Within MACE-MPA-0 (machine-learned potential), CHfN$_{2}$Ti$_{2}$ (space group Immm, No. 71) is found to have a volume of 10 Å³ per atom.

SnTa$_{3}$ (space group Pm$\bar{3}$n, No. 223) was studied in WC (remark: doubtful), where its density of states within about 0.4 eV of the Fermi level equals 0.926 states/eV per atom.

Within r2SCAN meta-GGA, the (100) surface of In3Al2As2Sb3 (space group Imm2) (4.4 Å film) (remark: doubtful: it includes the strain energy of another functional's geometry) is found to have a surface energy of 0.5 J/m².

the (001) rutile GeO$_{2}$ surface (space group P4$_{2}$/mnm, No. 136) (film 7.2 angstroms in thickness) was studied in PW91 (remark: doubtful: it includes the strain energy of another functional's geometry), where its surface energy equals 2.0 J/m².

Within DFT-LDA, arsenic at the tellurium position in K$_{3}$SbTe$_{4}$ (space group I$\bar{4}$3m, No. 217) (1 in every 16 substituted) (remark: doubtful: it includes the strain energy of another functional's geometry) is found to have a substitution energy of 1.6 eV.

Within HSE06 hybrid DFT, Ge2SSe (space group Pmc21) (remark: doubtful: the k-mesh, or the interpolation on it, may be too coarse) is found to have a theoretical smallest direct gap of 1.925 eV. Experimentally, Ge2SSe (alloy, Pnma) has a smallest direct gap of 1.38 eV (polarised absorption and photoreflectance).

Within PET-OMAD-S (machine-learned potential), a neutral vacant aluminum site in AlCoRhTi (space group P4mm, No. 99) (32-atom simulation cell, with respect to the elemental phases) is found to have a defect formation energy of 2.3 eV.

Within PET-MAD-S 1.6 (machine-learned potential), the (101) IrZr$_{2}$ surface (space group I4/mcm, No. 140) (film 6.4 angstroms in thickness) is found to have a surface energy of 2.0 J/m².

the (10$\bar{1}$0) wurtzite OZn surface (space group P6$_{3}$mc, No. 186) (film 5.6 angstroms in thickness) was studied in RPBE+D3, where its ionization potential equals 5.6 eV. Experiment gives it an ionisation energy of 7.82 eV ((10-10) face).

C$_{4}$MoTa$_{2}$W (space group Amm2, No. 38) was studied in revTPSS, where its density of states within about 0.4 eV of the Fermi level equals 0.534 states/eV per atom.

A neutral vacant indium site (11-fold site) in Au$_{4}$In$_{6}$Rb (space group P$\bar{6}$m2, No. 187) (simulation box of 33 atoms) was studied in r2SCAN meta-GGA (remark: doubtful), where its density of states within about 0.4 eV of the Fermi level equals 0.337 states/eV per atom.

the (110) In$_{2}$STe surface (space group Pmn2$_{1}$, No. 31) (film 7.8 angstroms in thickness) was studied in DFT (PBEsol), where its theoretical band gap equals 0.8 eV.

Within r2SCAN+D3(BJ), Mo4S4SeTe3 (space group P3m1) is found to have a lattice constant a of 3.314 Å and a lattice constant c of 26.20 Å.

IrCuAl2 (space group P4/mmm) was studied in DFT (PBEsol), where its density of states within about 0.2 eV of the Fermi level equals 0.266 states/eV per atom, its mean Fermi velocity equals 7.157 10⁵ m/s, its shear modulus (Hill average) equals 82.58 GPa, its Young's modulus (Hill average) equals 215.0 GPa, its elastic constant C11 equals 266.6 GPa and its elastic constant C12 equals 134.5 GPa.

The (001) surface of C49 TiSi2 (space group Cmcm) (5.4 Å film) was studied in DFT-LDA, where its theoretical band gap equals 0.0 eV. Experimentally, bulk TiSi2 (C49, Cmcm) has a band gap of 0 eV (metallic, no gap).

A 2D sheet of 3R-GaSe (thickness of 2 layers) was studied in DFT (PBE), where its electron affinity equals 4.0 eV. Experiment gives GaSe (phase not stated) an electron affinity of 3.35 eV.